DFT results

We ran HSE06+D3 on La3AgSnS7 (P63) and found that its computed band gap is 2.9 eV.
When MgZn2P2 (P-3m1) is calculated with r2SCAN+rVV10, the lattice thermal conductivity along a at 300 K by the Boltzmann equation in r2SCAN is 4.35 W/(m K), the lattice thermal conductivity along b at 300 K by the Boltzmann equation in r2SCAN is 4.35 W/(m K), the lattice thermal conductivity along c at 300 K by the Boltzmann equation in r2SCAN is 3.06 W/(m K), the free path beyond which half of the heat is carried at 300 K by the Boltzmann equation in r2SCAN is 22.7 nm, the mean lattice thermal conductivity with one isotope of each element at 300 K by the Boltzmann equation in r2SCAN is 3.98 W/(m K) and the share of the heat-carrying phonons' scattering that is by four-phonon collisions at 300 K by the Boltzmann equation in r2SCAN is 10.0 %.
We ran r²SCAN on A15 W3Si (Pm-3n) and found that its density is 16.22 g/cm³, its energy above competing phases is 64 meV/atom, its cohesive energy is 7.20 eV/atom and its states at Fermi level is 0.38 per eV per atom. When it is measured, the density is 16.2 g/cm³ (X-ray).
We ran r²SCAN on C2 Cr1 Sc1 (P63/mmc) and found that its density is 4.83 g/cm³, its energy above competing phases is 3 meV/atom, its cohesive energy is 6.07 eV/atom and its states at Fermi level is 0.37 per eV per atom.
When Cd1 S1 (P6222) is calculated with HSE06+D3, the volume is 22 Å³/atom. In experiments on Cd1 S1 (F-43m), the volume is 24.81 Å³/atom (diffraction).
When Al1 Cu1 S1 Se1 (Cc) (temperature: 600, bands: hse06, carriers: holes, doping: 19) is calculated with AMSET without the carriers' screening of phonons (r2SCAN's bands fitted to HSE06's, with spin-orbit coupling), the mobility of holes at 600 K by AMSET is 16 cm²/(V s), the mobility of holes at 600 K by AMSET along the second-best axis is 12 cm²/(V s), the share of polar phonons in the pure crystal's scattering of holes at 600 K is 97 %, the rate at which polar phonons scatter holes in the pure crystal at 600 K is 104.5 per ps, the mobility with 10¹⁹ holes per cm³ at 600 K by AMSET is 10 cm²/(V s) and the conductivity with 10¹⁹ holes per cm³ at 600 K by AMSET is 17 S/cm.
When pyrochlore Lu2Mn2O7 is calculated with r2SCAN+U, the net magnetic moment is 0.5 μB/atom. Experiment gives it a saturation moment per atom of 0.4727 μB (powder, 5 K, magnetization versus field).
When O6 Te2 Th1 (P21/c) is calculated with r²SCAN, the formation energy is -2.1 eV/atom.
When La3 Sb2 Te1 (Immm) is calculated with r2SCAN+rVV10, the bulk modulus is 59 GPa.
We ran r²SCAN on Al9 Er1 Ni3 (R32) and found that its formation energy is -0.6 eV/atom.
When the (100) surface plane of Sc1 Ti1 (Pbcm) is calculated with r²SCAN, the work function is 2.9 eV.
When In4 P4 S1 Zn1 (R3m) is calculated with HSE, the computed least direct gap is 1.38 eV and the computed band gap with spin-orbit coupling is 1.33 eV.
When Co7 In14 Zr9 (Fm-3m) is calculated with r²SCAN, the net magnetic moment is 0.1 μB/atom.
When P1 Ru3 U2 (R-3m) is calculated with r²SCAN, the shear modulus is 63 GPa and the Young's modulus is 172 GPa.
We ran GGA-PBEsol on Cr1 Ge1 Nb1 (P-62m) and found that its formation energy is -0.3 eV/atom.
We ran r²SCAN on the (013) surface plane of Ba4 Cu3 Mn2 O4 S4 (Ibam) and found that its surface energy is 0.7 J/m2.